crystal	space group	case	functional	remark	result	experiment
hexagonal Ca2IrGa3	P63/mmc, No. 194	-	DFT (r2SCAN)	-	formation energy -0.69 eV per atom	-
Cs2CrO4	P-3m1	-	r²SCAN+U	-	volume 22.2 Å³ per atom	Cs2CrO4 (Pnma): volume 20.71 Å³/atom (diffraction)
triclinic Mg2Sn3O8	P-1, No. 2	-	NEVPT2	-	energy of Ni²⁺'s ³T2 band 0.81 eV; energy of Ni²⁺'s ³T1(F) band 1.41 eV; energy of Ni²⁺'s ³T1(P) band 3.07 eV	-
Pb2InTe2Br	Cmcm	-	r²SCAN+rVV10	-	computed band gap 0.33 eV	-
orthorhombic OsBeSi	Pnma, No. 62	-	DFT (r2SCAN)	-	volume 11.4 Å³ per atom	-
trigonal NaNb9C6S6	P31m, No. 157	-	DFT (r2SCAN)	-	density 5.35 g/cm³; cohesive energy 6.50 eV/atom; states at Fermi level 0.466 per eV per atom	-
rhombohedral Na2BaBi3TcO13	R3, No. 146	-	vdW-DF-cx	-	net magnetic moment 0.00 μB per atom	-
Co2GeO6	P42/mnm	-	DFT (r2SCAN)	-	energy above competing phases 48 meV/atom; states at Fermi level 0.18 per eV per atom	-
rhombohedral Hf5Tl2B8	R-3m, No. 166	-	DFT (r2SCAN)	-	shear modulus 105 GPa; Young's modulus 260 GPa	-
hexagonal NaY2S3(0001) surface	P63/mmc, No. 194	-	DFT (r2SCAN)	-	work function 1.07 eV	-
hexagonal MgFe	P6/mmm, No. 191	-	DFT (PBEsol)	-	shear modulus 39 GPa; Young's modulus 97 GPa	-
hexagonal Y3CuSiSe7(10-10) surface	P63, No. 173	-	DFT (r2SCAN)	-	surface energy 0.56 J/m²	-
Zn3Ge5Re4O6N10	R3m	-	DFT (PBEsol)	-	shear modulus 119 GPa; Young's modulus 306 GPa	-
trigonal LiPt5Cu3	P-3m1, No. 164	-	DFT (r2SCAN)	-	computed band gap 0.00 eV	-
hexagonal HfTi3W2C5N	P63mc, No. 186	-	a learned potential, on a structure that the potential relaxed and DFT didn't	-	volume by a learned potential, on a structure that it relaxed and DFT didn't 10.33 Å³ per atom; formation energy by a learned potential, on a structure that it relaxed and DFT didn't -0.834 eV per atom; energy above rivals by a learned potential, on a structure that it relaxed and DFT didn't 48 meV per atom	-
cubic Cu3As	Pm-3m, No. 221	-	DFT (r2SCAN)	-	net magnetic moment 0.00 μB per atom	-
L10 MnPd(110) surface	P4/mmm, No. 123	-	RPBE	on (110), C next to Mn and Pd, O to Mn	energy of CO2's fragments side by side in RPBE 0.10 eV	-
Gd7Cu16WO32	C2	-	r²SCAN+U	the magnetic order is undecided	largest atomic moment 6.87 μB	-
triclinic W7S30	P1, No. 1	-	HSE06+D3	-	formation energy -0.48 eV per atom	-
orthorhombic LuCuSe2(100) surface	Pnma, No. 62	-	DFT (r2SCAN)	-	surface energy 0.49 J/m²	-
monoclinic GeNb2Te4	C2/m, No. 12	-	r²SCAN+rVV10	-	volume 25.7 Å³ per atom	-
hexagonal YHfRe3Os	P63mc, No. 186	-	DFT (r2SCAN)	-	density 15.96 g/cm³; energy above competing phases 50 meV/atom; cohesive energy 7.21 eV/atom; states at Fermi level 0.76 per eV per atom	-
BaAg7FeV7F48	Cm	-	DFT (r2SCAN)	-	density 4.05 g/cm³; energy above competing phases 20 meV/atom; cohesive energy 4.19 eV/atom	-
monoclinic La2ScGaO6(21-1) surface	P21/c, No. 14	-	DFT (r2SCAN)	-	surface energy 1.27 J/m²	-
orthorhombic ordered KTa0.5Nb0.5O3	Amm2, No. 38	-	DFT (r2SCAN)	-	density 5.79 g/cm³; energy above competing phases 2 meV/atom; cohesive energy 6.16 eV/atom	-
monoclinic CaGdGaHfO6	Pc, No. 7	-	DFT (r2SCAN)	-	volume 11.9 Å³ per atom	-
Co8Ge13Te11	P1	-	DFT (r2SCAN)	-	net magnetic moment 0.00 μB per atom	-
monoclinic K3ZnW2O9	P21/c, No. 14	-	r²SCAN+U	-	density 4.08 g/cm³; energy above competing phases 135 meV/atom	-
cubic Ba8Hf3Nb4O24	Pm-3m, No. 221	-	hybrid DFT (HSE06)	-	computed band gap 3.51 eV	-
rhombohedral Li4Sn	R-3m, No. 166	-	r²SCAN+rVV10	-	bulk modulus 26 GPa	-
Al(SO4)F	P-1	neutral O vacancy, O-rich	DFT (r2SCAN)	-	formation energy 3.26 eV	-
K2Ni(CN)2	P42/mnm	-	hybrid DFT (HSE06)	-	computed band gap 2.33 eV	-